First-principles data

With PBEsol, we obtain for TaNbCo2Ge2 [P-4m2] a static dielectric constant of 31.1.
With PBEsol, we obtain for trigonal Mg₂SrPAs [P3m1] (remark: without LO-TO splitting) a highest zone-center phonon frequency of 293 cm⁻¹.
Calculations on CaBi2HfO6 [R3] (-1.2% biaxial strain in the (0001) plane) with BEEF-vdW yield an energy relative to the unstrained cell of 3.174 meV/atom and a mean in-plane stress, positive in tension of -2.566 GPa.
With vdW-DF2, we obtain for rhombohedral ScSbNi₂O₆ [R3] (-0.5% biaxial strain in the (11-20) plane) (remark: not the ground state) a largest spin moment on one atom of 1.582 μB. Experimentally, unstrained ScSbNi2O6 (R3) has an ordered moment of 1.72 μB (for Ni, 4 K, neutron powder diffraction).
With HISS, we obtain for TiSiO4 [I41md] a volume of 8.9 Å³ per atom.
With HSE06, we obtain for tetragonal Mn₂La₂O₃Se₂ [I4/mmm] a lowest optical phonon at the zone centre (negative if imaginary) of 56.14 cm⁻¹.
Calculations on InAlP2 [Pmm2] with LDA yield a calculated smallest direct gap of 1.333 eV. Measurements on Al0.5In0.5P (alloy, F-43m) find a smallest direct gap of 2.61 eV (film, 6e+17 carriers per cm³, p-type cladding layer in laser structure, photoreflectance).
With EAM (force field), we obtain for Au3Pd2 [Immm] a lowest optical phonon at the zone centre (negative if imaginary) of 47.27 cm⁻¹.
With r2SCAN, we obtain for tetragonal NbTaAu₂Ag₄S₈ [P4̄m2] (-3% biaxial strain in the (001) plane, other dimensions held) (remark: without LO-TO splitting) a highest zone-center phonon frequency of 389 cm⁻¹.
With PET-OMAD-S (machine-learned potential), we obtain for orthorhombic WTiCN [Pmn2₁] a shear modulus (Hill average) of 205.0 GPa, a Young's modulus (Hill average) of 498.6 GPa, a Poisson's ratio (Hill average) of 0.216, a longitudinal speed of sound in a polycrystal of 7.251 km/s, a transverse speed of sound in a polycrystal of 4.364 km/s and an elastic Debye temperature of 668.3 K.
Calculations on triclinic ZnCuAgSiTe₂Se₂ [P1] with HISS yield a volume of 25.4 Å³ per atom.
With AM05, we obtain for Mg2ZnY2Mn [I4mm] a net magnetic moment of 0.57 μB per atom.
Calculations on B19 MoIr [Pmma] with HSEsol (remark: without LO-TO splitting) yield a highest zone-center phonon frequency of 232 cm⁻¹.
With HSE06, we obtain for rhombohedral SrLi₄Sb₂ [R3̄m] a calculated smallest direct gap of 2.049 eV.
With r2SCAN, we obtain for trigonal AuLa₂ [P3̄m1] (on the lattice of La2Ir) a density of states within about 0.2 eV of the Fermi level of 1.475 states/eV per atom, a Drude plasma energy (mean over directions) of 3.379 eV, a Drude plasma energy (along c) of 3.317 eV, a resistivity times mean free path, ρλ (in the basal plane) of 14.62 10⁻¹⁶ Ω m² and a resistivity times mean free path, ρλ (along c) of 14.72 10⁻¹⁶ Ω m².
With HSE06, we obtain for tetragonal Ni₅GeGa [P4/mmm] a formation energy of -0.15 eV per atom.
Calculations on orthorhombic SnCa₃Se₄ [Cmmm] with PET-OMAD-S (machine-learned potential) yield a bulk modulus of 51 GPa.
With PBE0, we obtain for trigonal FeNaO₆Cl [P312] a volume of 10.8 Å³ per atom.
With LDA, we obtain for tetragonal MnN (+2.4% biaxial strain in the (001) plane) a net magnetic moment of 0.00 μB per atom.
With LDA, we obtain for NaHSe [R-3m] a mean electron effective mass of 0.32 electron masses.
With LDA, we obtain for cubic Mn₂VNb [Fm3̄m] (remark: doubtful) a mean Fermi velocity of 3.536 10⁵ m/s.
Calculations on cubic SnNi₄Zr [F4̄3m] with r2SCAN yield a density of states within about 0.2 eV of the Fermi level of 0.888 states/eV per atom.
With PBEsol, we obtain for Mg3Zn2O5 [C2/m] a calculated smallest direct gap of 2.850 eV.
With PET-MAD-S 1.6 (machine-learned potential), we obtain for MgScPt2Ga2 [P-3m1] a formation energy of -0.93 eV per atom.